Calculated properties

crystal  space group  system  measured  functional  remark  result
CoCl₂  -  free-standing 2D crystal, +1% uniaxial strain along a shortest lattice vector  -  r2SCAN meta-GGA  -  ionization potential 6.99 eV
Zn2PBr  -  sheet, -1.5% uniaxial strain along a shortest lattice vector  -  HSE06@PBE  -  calculated band gap 1.15 eV
Lu₂Si₂O₇  C2/m, monoclinic  -  -  PET-OMAD-S (machine-learned potential)  without LO-TO splitting  top optical phonon 1082 cm⁻¹
ZrSn₃S₈  R3̄m, rhombohedral  -  -  PW91  -  volume 24.7 Å³ per atom
V₂O₂Se  I4/mmm, tetragonal  -  -  MACE-MPA-0 (machine-learned potential)  without LO-TO splitting  top optical phonon 596 cm⁻¹
HfZrTi₂Si₄  Pm, monoclinic  -  -  GGA-PBE  -  density of states within about 0.2 eV of the Fermi level 0.282 states/eV per atom
Ba₃TaPb₂O₉  P4/mmm, tetragonal  -  -  SevenNet-l3i5 (machine-learned potential)  -  lowest optical phonon at the zone centre (negative if imaginary) -224.4 cm⁻¹
TaNb2CO2  Cm  -  -  GGA-PBE  -  energy of formation -1.21 eV per atom
Hf3Ta3C4  P3m1  -  -  GGA-PBE  doubtful: it includes the strain energy of another functional's geometry  energy of formation -0.58 eV per atom
B2NP  C2/m  -  -  rVV10  -  mean electron mass 0.28 electron masses
WMoS2Te2  P3m1  +4.5% shear strain between [1-100] and [0001]  -  PET-OMat-S+D3(BJ) (machine-learned potential)  -  energy relative to the unstrained cell 2.379 meV/atom; shear stress 0.774 GPa
BaSb₂  P2₁/m, monoclinic  +3% biaxial strain in the (001) plane  -  GGA-PBEsol  -  density of states within about 0.2 eV of the Fermi level 0.154 states/eV per atom; energy relative to the unstrained cell 10.42 meV/atom; mean in-plane stress, positive in tension 1.645 GPa
Al₂Cu  I4/mcm, tetragonal  at 9 GPa  Al2Cu (I4/mcm) at ambient pressure: volume 14.96 Å³/atom (diffraction)  SevenNet-0 (machine-learned potential)  -  volume 13.6 Å³ per atom
ScIn₂N₃  P3m1, trigonal  -  -  DFT-LDA  -  mean electron mass 0.14 electron masses
Sr₂HfTiO₆  P4mm, tetragonal  +3% biaxial strain in the (001) plane  -  MACE-MPA-0+D3(BJ) (machine-learned potential)  -  volume 13.6 Å³ per atom
Sr₂NbZrO₆  P4/mmm, tetragonal  -  -  MACE-MPA-0 (machine-learned potential)  -  elastic constant C44 58.61 GPa
DyVB₄  Pbam, orthorhombic  -  -  GGA-PBE  -  lattice constant a 6.004 Å; lattice constant b 11.63 Å; lattice constant c 3.445 Å
AgIn  C2/m, monoclinic  -2.4% biaxial strain in the (001) plane  -  GGA-PBEsol  -  lowest optical phonon at the zone centre (negative if imaginary) 64.45 cm⁻¹
ZrTa₂WN₄  Cmmm, orthorhombic  at 3 GPa  -  GGA-PBE  -  lattice constant a 6.224 Å; lattice constant b 8.849 Å; lattice constant c 3.148 Å; density 13.27 g/cm³; mean distance to the nearest neighbour 2.196 Å; mean distance from the W site to its 6 nearest neighbours 2.180 Å
LaYBr₃Cl₃  P6̄, hexagonal  +2.25% biaxial strain in the (0001) plane  -  GGA-PBE  -  volume 28.8 Å³ per atom
SnO  Pmn2₁, orthorhombic  -1% biaxial strain in the (010) plane  -  rVV10  -  lowest optical phonon at the zone centre (negative if imaginary) 93.26 cm⁻¹
KTlBr2  P-3m1  -  -  SevenNet-l3i5 (machine-learned potential)  -  bulk modulus 15 GPa
MnFe₆Ni  P4/mmm, tetragonal  -  -  GGA-PBEsol  -  density 8.540 g/cm³; mean distance to the nearest neighbour 2.418 Å; lattice constant a 3.961 Å; lattice constant c 5.560 Å; mean distance from the Ni site to its 8 nearest neighbours 2.424 Å
In₄GaAl₃N₈  Cm, monoclinic  -0.5% biaxial strain in the (001) plane  -  GGA-PBE  -  mean electron mass 0.13 electron masses